Calculated properties

r²SCAN+rVV10 gives Zn₂NH₂Cl₃ (C2) an atomic volume of 16.7 Å^3/atom.
DFT-r2SCAN predicts that Ni3GaAl3Si2 (I-4m2) has a magnetic moment of 0.00 μ_B/atom.
optB86b-vdW predicts that indium oxide bromide (Pmmn) has an E_form of -1.33 eV per atom.
DFT-r2SCAN predicts that InCuGe₂P₄ (Pc) has an average electron effective mass of 0.46 m_0.
DFT-r2SCAN gives alpha-caesium lead iodide (Pm3̄m) a conduction-band density of states effective mass of 0.772 m_0, an electron effective mass in the lightest direction of 0.216 m_0, a heaviest principal electron mass of 0.216 m_0, a vertical energy gap from the conduction band edge to the next band up of 0.00 eV, a DOS effective mass md* for holes of 0.161 m_0 and an effective hole mass mh* along the direction of smallest mass of 0.172 m_0.
DFT-HSE06 gives Er3CuSiS7 (P63) (remark: 4f levels left out) a computed min. direct gap of 3.10 eV.
r²SCAN+rVV10 predicts that AgBa₂LiTe₄ (P4̄m2) has a crystal density of 5.95 g/cm³, an energy relative to the most stable decomposition products of 29 meV atom⁻¹, a cohesive energy (E_coh) of 3.67 eV per atom and an electronic DOS g(EF) of 0.12 per eV per atom.
DFT-r2SCAN gives PbHgP₁₄ (Pnma) an atomic volume of 22.5 Å^3/atom. Experimentally, PbHgP14 (Pnma) has a volume of 21.27 Å³/atom (diffraction).
DFT-PBE gives In₄YbLa (P6̄m2) a crystal density of 7.71 g/cm³, an energy relative to the most stable decomposition products of 18 meV atom⁻¹, a cohesive energy (E_coh) of 3.00 eV per atom and an electronic DOS g(EF) of 0.51 per eV per atom.
DD-RSH-CAM gives CaBeC (Pnma) a computed DD-RSH-CAM Eg(min. direct) − Eg(fundamental) of 0.04 eV.
PBEsol, for the best-conducting or the mean polarisation predicts that CaRh2P2 (I4/mmm) (wavelength: 800, thickness: 10) has a first plasmon energy Ep (best-conducting or mean polarisation) of 16.63 eV.
DFT-r2SCAN gives lithium borofluoride (P2₁) an energy relative to the most stable decomposition products of -79 meV atom⁻¹.
r²SCAN, quasi-harmonic to first order predicts that K₃SmB₂O₆ (Pnma) has a r²SCAN orientation-averaged coefficient of linear thermal expansion at 300 K of 16.3 ppm/K, an average Grüneisen parameter at 300 K (r2SCAN) of 1.40, a constant-volume thermal pressure coefficient at 300 K from the r2SCAN functional of 2.81 MPa/K, a r2SCAN lattice thermal expansion coefficient (1/a)(da/dT) at 300 K of 24.7 ppm/K, a r2SCAN b-axis CTE at 300 K of -5.7 ppm/K and a thermal expansion coefficient along the c axis at 300 K calculated with r2SCAN of 30.0 ppm/K.
the Bethe-Salpeter equation (on r²SCAN's bands) predicts that Swarts reagent (C2) has an Eb^BSE (lowest singlet exciton) of 1.481 eV, a first bright exciton energy above S1 of 0.000 meV, a total oscillator strength of the lowest bright exciton of 7.80 per nm³, a f_osc (first bright exciton, optimal polarization) of 23.4 per nm³ and a singlet–triplet energy gap ΔEST of 1115.0 meV.
r²SCAN+rVV10 predicts that Y₂SiTe (R3̄m) has an atomic volume of 27.3 Å^3/atom.
DFT-r2SCAN predicts that AlRbBr₃ (P2₁/c) has an atomic volume of 37.5 Å^3/atom.
derived from VASP (r²SCAN) and from harmonic phonons (PBEsol) gives Tm2CuNiO6 (R3) a CV per unit volume at 298 K from PBEsol harmonic phonons of 3.14 MJ/(m³·K).
DFT-r2SCAN gives strontium thiocyanate (C2/c) (remark: without LO-TO splitting) a maximum zone-center phonon frequency (no LO-TO splitting) of 2091 cm-1.
DFT-r2SCAN gives Ir₆Sc₂P (Fm3̄m) an atomic volume of 15.5 Å^3/atom.
DFT-r2SCAN predicts that K₂TeCl₄ (I4/mmm) has an E_form of -1.53 eV per atom.
r²SCAN+D4 gives phosphonitrile chloride (I4̄2d) a principal EFG component Vzz at Cl of 28.65 10²¹ V/m², an asymmetry parameter of the electric field gradient at the chlorine site of 0.06, a pure quadrupole resonance frequency of ³⁵Cl of 28.31 MHz and a ³⁵Cl nuclear quadrupole coupling constant of 56.59 MHz.
DFT-r2SCAN predicts that cubic perovskite ZnAgF₃ has an atomic volume of 12.7 Å^3/atom. Measurements on it find a volume of 11.77 Å³/atom (diffraction).
DFT-HSE06 predicts that Bi3O2S2Cl (I4mm) has a computed Eg of 1.25 eV.
DFT-r2SCAN predicts that titanium(IV) oxysulfate (Pnma) has an E_form of -2.20 eV per atom. In the lab, TiO(SO4) (phase not stated) shows a formation enthalpy of -1637 kJ/mol (298 K).
r²SCAN+D4 gives AlSeCl₇ (R3m) a principal EFG component Vzz at Cl of 36.64 10²¹ V/m², an asymmetry parameter of the electric field gradient at the chlorine site of 0.01, a pure quadrupole resonance frequency of ³⁵Cl of 36.19 MHz and a ³⁵Cl nuclear quadrupole coupling constant of 72.38 MHz.
r²SCAN+rVV10 gives ScHf2Ru3Si3 (Amm2) a maximum directional plasma frequency ωp,max of 6.21 eV and a plasma frequency spread Δωp (max − min) of 4.75 eV.
DFT-r2SCAN gives Y₅S₄ (R3̄m) an atomic volume of 22.8 Å^3/atom.
r²SCAN+rVV10 gives BiSeBr (Pmn21) a computed Eg of 1.55 eV. Experiment gives BiSeBr (Pnma) an optical gap of 1.54 eV (light polarised E perpendicular to c).
r²SCAN+rVV10 gives Cu₃KS₂ (P3̄m1) an E_form of -0.56 eV per atom.
DFT-r2SCAN predicts that Sn₂PdLi₂ (I4₁/amd) has a flat-surface absorptance averaged over the solar spectrum of 32 %, a plasmonic quality factor −ε1/ε2 at 633 nm of 1.18, an optical reflectivity at a wavelength of 633 nm of 67 %, a daylight transmittance at a film thickness of 10 nm of 56 %, an absolute reflectance anisotropy between polarizations at 633 nm of 13 points and a second-highest principal plasma energy divided by the highest of 1.
r²SCAN+D3 predicts that CdSr₂Cl₄F₂ (P4̄m2) has an E_form of -2.87 eV per atom.
DFT-HSE06 gives Rb₂GeCl₂F₄ (I4/mmm) an atomic volume of 21.9 Å^3/atom.